Computed values

With HSE06@PBE, we obtain for β-TaNO ((001)-plane biaxial strain: -4.5%) a calculated band gap E$_{g}$ of 2.62 eV. As measured, unstrained TaNO (P21/c) has a band gap of 2.4 eV (powder, diffuse reflectance).